Simulation summary

CuC6N4H8 (Fdd2, #43) by r²SCAN -> average volume per atom 10 Å^3/atom [experiment: volume 10.24 Å³/atom (296 K, diffraction)]
Li2Hg2GeTe5 (C2, #5) by HSE -> average volume per atom 32 Å^3/atom
Cs2SnI2Cl2 (Fmm2, #42) by r²SCAN+rVV10 -> average volume per atom 42 Å^3/atom
Cu5Al (C2/m) by r²SCAN -> average volume per atom 12 Å^3/atom
BaBrO2(ClO2) (Cm, #8) by r²SCAN -> average volume per atom 18 Å^3/atom
TiWMoC3 (R3m, #160) by r²SCAN -> average volume per atom 10 Å^3/atom
TaNbS2Cl2 (P3m1, #156) by vdW-DF-cx -> average volume per atom 19 Å^3/atom
TlHgBr3 (Pnma, #62) by r²SCAN+rVV10 -> average volume per atom 31 Å^3/atom
TiOBr (Pmmn, #59) by HSE06+D3 -> average volume per atom 18 Å^3/atom [experiment: volume 18.77 Å³/atom (diffraction)]
SCl4 (P-1, #2) by r²SCAN+rVV10 -> average volume per atom 25 Å^3/atom
BrF3 (Cmc21, #36) by r²SCAN+rVV10 -> average volume per atom 15 Å^3/atom [experiment: volume 16.07 Å³/atom (diffraction)]
SrBi2S4 (Pnma, #62) by r²SCAN+rVV10 -> average volume per atom 26 Å^3/atom
CaCu5-type LaCu5 (P6/mmm, #191) by r²SCAN -> average volume per atom 16 Å^3/atom
PtAl (P-6m2, #187) by GGA-PBE -> average volume per atom 15 Å^3/atom
KTa3S6 (P-62m) by vdW-DF3-opt2 -> average volume per atom 23 Å^3/atom
Ru2RhPt4H (I4/mmm, #139) by r²SCAN -> average volume per atom 13 Å^3/atom